First-principles data

ordered BeSn$_{0.5}$Ge$_{0.5}$P$_{0.5}$As$_{1.5}$ in P1 (at 1.5 GPa) was studied in HSE, where its cell volume per atom equals 19.9 Å3/atom.
PtDySb in I$\bar{4}$m2 (+1% uniaxial strain along [001]) was studied in GGA-PBEsol, where its cell volume per atom equals 23.4 Å3/atom.
Within GGA-PBEsol, PbGa$_3$Co$_4$ in R$\bar{3}$m (remark: without LO-TO splitting) is found to have a top zone-centre optical mode of 267 1/cm.
Within GGA-PBEsol, Cu$_7$Ni$_5$ in Cmmm is found to have a B$_0$ of 194 GPa.
ReTiS$_4$ in P$\bar{3}$m1 (at 3 GPa) was studied in rev-vdW-DF2, where its relative change in volume ΔV/V$_0$ equals -6.219 %.
Within BEEF-vdW, AgCu$_3$ in Pmmn (on the lattice of Cu3In) is found to have a N(E) within ~0.2 eV of E$_F$ of 0.330 states/eV per atom.
stannite copper cadmium germanium selenide in I$\bar{4}$2m (+1.2% uniaxial strain along [110]) was studied in r²SCAN, where its cell volume per atom equals 23.2 Å3/atom.
Zr$_2$Ba$_2$N$_5$ in P4/mmm was studied in r²SCAN, where its cell volume per atom equals 17.7 Å3/atom.
Al$_7$AsSb$_6$ in I$\bar{4}$m2 was studied in GGA-PBEsol, where its elastic stiffness coefficient c$_{33}$ equals 82.38 GPa, its elastic stiffness coefficient c$_{44}$ equals 38.09 GPa, its Voigt-Reuss-Hill Poisson ratio ν$_{VRH}$ equals 0.272, its empirically estimated Vickers hardness equals 4.532 GPa, its polycrystalline longitudinal elastic wave velocity v$_l$ equals 4.788 km/s and its speed of sound (shear waves, polycrystal) equals 2.679 km/s.
Within HSE, Pb$_2$TiBaO$_6$ in P4mm is found to have a calculated VBM–CBM gap of 1.41 eV.
Within PET-OMat-S (machine-learned potential), Cu$_8$Ag in P$\bar{3}$1m (+1% uniaxial strain along [1-100]) is found to have an energy relative to the unstrained structure of 0.380 meV/atom and a uniaxial stress (+ tensile, − compressive) of 0.961 GPa.
CrFBr2 in Immm was studied in rev-vdW-DF2 (remark: doubtful), where its CBM effective mass equals 1.15 mₑ.
PtCo$_4$WNb$_2$ in Pmmm was studied in r²SCAN, where its cell volume per atom equals 13.2 Å3/atom.
Within r²SCAN+rVV10, monoclinic magnesium wolframate (-0.5% biaxial strain in the (001) plane) is found to have a CBM effective mass of 2.43 mₑ.
VZrHfSe$_6$ in R3 (on the lattice of HfZrTaSe6) was studied in PBEsol+DMFT, where its largest long-lived d-shell local moment in the paramagnetic state equals 1.291 Bohr magnetons, its maximum short-time (τ = 0) d-shell moment equals 2.060 Bohr magnetons and its quasiparticle mass renormalisation equals 2.122.
In experiments on unstrained MnAlGe (P4/nmm), the ordered moment is 1.4 μB (powder, for Mn, neutron diffraction). Cu2Sb-type manganese aluminum germanide in P4/nmm (-2.25% biaxial strain in the (001) plane, other dimensions held) was studied in r²SCAN, where its N(E) within ~0.2 eV of E$_F$ equals 0.296 states/eV per atom, its spin polarization ratio near the Fermi energy equals 28.36 % and its largest single-site spin moment (m$_{max}$) equals 2.202 Bohr magnetons.
V7Ni in I4/mmm was studied in HSE, where its ΔH$_f$ equals -0.05 eV per atom.
Within GGA-PBEsol, Au$_7$Co in I4/mmm is found to have a speed of sound (shear waves, polycrystal) of 1.102 km/s and a Debye temperature from elastic wave velocities of 147.0 K.
W$_5$Nb$_4$ in I4/mmm (+2.4% uniaxial strain along [110]) was studied in PBEsol+DMFT, where its calculated VBM–CBM gap equals 0.00 eV.
Within GGA-PBEsol, RuCaBaBO$_6$ in F$\bar{4}$3m (remark: not the ground state; doubtful) is found to have a ΔH$_f$ of -1.75 eV per atom.
Within r²SCAN, WNb in I4$_1$/amd is found to have a cell volume per atom of 16.8 Å3/atom.
Within HSE, Ag$_5$Se$_2$Cl in C2/m (+0.8% biaxial strain in the (001) plane) is found to have a CBM effective mass of 0.23 mₑ.
Within GGA-PBEsol, AlMn$_5$Pt$_6$ in C2/m (remark: not the ground state) is found to have a minimum optical phonon frequency ω$_{min}$ at the Γ point (imaginary modes negative) of 60.70 1/cm.
Within HSE, Sn$_5$PbS$_6$ in C2/m (remark: doubtful: it includes the strain energy of another functional's geometry) is found to have a ΔH$_f$ of -0.36 eV per atom.
When Co (Fm-3m) is measured, the Debye temperature is 410 K (cubic). When Co (P63/mmc) is measured, the longitudinal speed of sound is 5.73 km/s (298 K) and the transverse speed of sound is 3000 m/s, or 3 km/s. Within MACE-MPA-0 (machine-learned potential), β-cobalt metal is found to have a polycrystalline longitudinal elastic wave velocity v$_l$ of 6.216 km/s, a speed of sound (shear waves, polycrystal) of 3.428 km/s and a Debye temperature from elastic wave velocities of 513.0 K.
PtIrSr$_2$ in R3m was studied in LDA (remark: doubtful: it includes the strain energy of another functional's geometry), where its ΔH$_f$ equals -0.36 eV per atom.
ordered CdSnAs$_{0.5}$Sb$_{1.5}$ in C2 was studied in PET-MAD-S 1.6 (machine-learned potential), where its G$_H$ equals 19.24 GPa, its Hill Young's modulus E$_H$ equals 50.41 GPa, its Voigt-Reuss-Hill Poisson ratio ν$_{VRH}$ equals 0.310, its polycrystalline longitudinal elastic wave velocity v$_l$ equals 3.518 km/s, its speed of sound (shear waves, polycrystal) equals 1.845 km/s and its Debye temperature from elastic wave velocities equals 191.2 K.
Within GGA-PBEsol, Hg$_3$MnSe$_4$ in P$\bar{4}$3m (spins alternating (001) planes) is found to have a calculated VBM–CBM gap of 0.00 eV.
Within GGA-PBEsol, HfZr2Pt4Bi4 in Ama2 is found to have a cell volume per atom of 24.1 Å3/atom.
Co$_6$N in P$\bar{3}$1m (no spin) was studied in PBEsol+SOC, where its calculated VBM–CBM gap equals 0.00 eV.
Within GGA-PBEsol, ScRb$_2$SbS$_4$ in P2/m is found to have a B$_0$ of 48 GPa.
Ga$_3$ZnAu$_2$ in Pn$\bar{3}$m was studied in MACE-MPA-0 (machine-learned potential), where its minimum optical phonon frequency ω$_{min}$ at the Γ point (imaginary modes negative) equals 46.35 1/cm.